DFT results

Q: What does WC give for ordered SrHf0.5Ti0.5O3 [Amm2] (+4.5% shear strain between [001] and [100])?
A: The effective mass of electrons is 1.72 m_e.

Task: estimate the r²SCAN+D3(BJ) result for Nb2Na2O3Se3 [R3].
Answer: effective mass of electrons 0.99 m_e

Q: What does PBE give for Ga16Pd7V6 [Fm-3m]?
A: The atomic volume is 15.9 Å^3/atom.

Q: What does r2SCAN give for Ge3Si [P-6m2] (+2% uniaxial strain along [0001], other dimensions held)?
A: The strain energy per atom is 4.766 meV atom⁻¹ and the uniaxial stress (tension positive) is 3.620 GPa.

Q: What does TPSS give for ZnMnO2 [P3m1] (remark: not the ground state)?
A: The density of states within about 0.2 eV of the Fermi energy is 0.098 states/eV per atom, the spin polarization near E_F is 78.12 % and the maximum site-projected spin moment is 4.404 μ_B.

Q: What does PET-OMat-S+D3(BJ) (machine-learned potential) give for SnPtS4 [P2/m]?
A: The bulk elastic modulus is 48 GPa.

Task: estimate the rev-vdW-DF2 result for h-BN [P63/mmc] (+3.6% uniaxial strain along [1-100]).
Answer: strain energy per atom 28.57 meV atom⁻¹ and uniaxial stress (tension positive) 28.18 GPa

Task: estimate the r2SCAN result for Fe2RuBiO6 [R3] (remark: not the ground state; doubtful).
Answer: magnetic moment 0.84 μ_B/atom

Q: What does PET-MAD-S 1.6 (machine-learned potential) give for B2 AlIr?
A: The atomic volume is 13.5 Å^3/atom.

Task: estimate the GFN1-xTB (tight binding) result for ordered Zr0.25Ti0.75O2 [P2] (remark: doubtful).
Answer: effective mass of electrons 4.51 m_e

Q: What does PBE0 give for Mg2ZrO4 [Fd-3m]?
A: The computed VBM–CBM gap is 6.79 eV.

Task: estimate the PET-OMAD-S (machine-learned potential) result for Ba2Si [Pnma].
Answer: atomic volume 36.2 Å^3/atom

Task: estimate the PBEsol result for WMoO5 [I4mm].
Answer: density of states within about 0.2 eV of the Fermi energy 0.398 states/eV per atom

Task: estimate the PBEsol result for Fe2SbTe [P-6m2] (-0.8% uniaxial strain along [0001]).
Answer: cell length a 3.978 angstrom, cell length c 4.897 angstrom, ρ_calc 8.933 g/cm3, ⟨d_NN⟩ 2.523 angstrom, shortest center-to-vertex distance in the Sb coordination polyhedron 2.604 angstrom and longest Sb bond length in the first coordination shell 2.604 angstrom

Q: What does PET-OMAD-S (machine-learned potential) give for TaNbC2 [P-6m2] (-1.2% biaxial strain in the (10-10) plane)?
A: The strain energy per atom is 6.295 meV atom⁻¹ and the mean in-plane stress (negative in compression) is -7.651 GPa.

Task: estimate the PBEsol result for BaCaCr2O6 [P4/mmm] (-3% biaxial strain in the (001) plane, other dimensions held) (remark: not the ground state; doubtful).
Answer: magnetic moment 0.26 μ_B/atom

Q: What does PBEsol give for TiCdN2 [R-3m] (-0.8% biaxial strain in the (0001) plane)?
A: The ε_zz (z normal to the (0001) plane) is 0.590 %.

Task: estimate the WC result for MoZrN2 [R-3m] (-0.75% biaxial strain in the (0001) plane).
Answer: density of states within about 0.2 eV of the Fermi energy 0.521 states/eV per atom

Q: What does r2SCAN give for TiFe3O6 [R3] (+2% biaxial strain in the (0001) plane) (remark: doubtful: so small a gap may close between the k-points)?
A: The computed VBM–CBM gap is 0.03 eV.

Task: estimate the PET-OMat-S (machine-learned potential) result for ZrSi5C3Ge3 [P3m1].
Answer: enthalpy of formation 0.22 eV/atom

Task: estimate the MACE-MPA-0 (machine-learned potential) result for HfGe2Si3N8 [Pm].
Answer: atomic volume 12.2 Å^3/atom

Q: What does HSE06 give for brownmillerite-type In2Sr2O5 (-3% uniaxial strain along [001])?
A: The computed minimum vertical band gap is 2.138 eV.

Q: What does PBEsol give for Nb2Ti2CN3 [Pmmm] (+2% biaxial strain in the (100) plane, other dimensions held)?
A: The ⟨d_NN⟩ is 2.172 angstrom, the shortest center-to-vertex distance in the Nb coordination polyhedron is 2.148 angstrom and the longest Nb bond length in the first coordination shell is 2.225 angstrom.

Task: estimate the MACE-MPA-0 (machine-learned potential) result for NiCoMo2P2 [P-62m] (-1% biaxial strain in the (0001) plane).
Answer: atomic volume 11.8 Å^3/atom

Task: estimate the HSE06 result for Cd3SeTe2 [I-4m2].
Answer: computed minimum vertical band gap 1.446 eV

Q: What does rev-vdW-DF2 give for GeBi2Sb2Te7 [P-3m1] (-0.5% biaxial strain in the (0001) plane)?
A: The ε_zz (z normal to the (0001) plane) is 0.517 %.

Task: estimate the PBEsol result for ordered In0.25Ga0.5Al0.25Sb [Pmm2] (at 4 GPa) (remark: without LO-TO splitting).
Answer: maximum zone-center phonon frequency (no LO-TO splitting) 343 cm-1

Q: What does PET-OMAD-S (machine-learned potential) give for ordered InP0.6As0.4 [Cm] (-2.4% uniaxial strain along [010])?
A: The strain energy per atom is 3.806 meV atom⁻¹ and the uniaxial stress (tension positive) is -1.940 GPa.

In experiments on unstrained AgBr (Fm-3m), the highest zone-centre phonon is 79 cm⁻¹ (290 K, far-infrared reflection).
Task: estimate the PET-MAD-S 1.6+D3(BJ) (machine-learned potential) result for B1 AgBr (-1% biaxial strain in the (111) plane) (remark: without LO-TO splitting).
Answer: maximum zone-center phonon frequency (no LO-TO splitting) 91 cm-1

Task: estimate the PBEsol result for Na6CSe [Pmmm].
Answer: enthalpy of formation 0.17 eV/atom

In the lab, Sb2Se3 (Pnma) shows a formation enthalpy of -127.7 kJ/mol (298 K).
Q: What does SevenNet-0+D3(BJ) (machine-learned potential) give for Sb2Se3 [C2/m]?
A: The enthalpy of formation is -0.28 eV/atom.

Task: estimate the r2SCAN result for KNaNiF4 [Fmm2] (-1.5% biaxial strain in the (001) plane).
Answer: cell length a 5.489 angstrom, cell length b 5.493 angstrom, cell length c 12.52 angstrom, ρ_calc 3.462 g/cm3, ⟨d_NN⟩ 2.104 angstrom and shortest center-to-vertex distance in the K coordination polyhedron 2.451 angstrom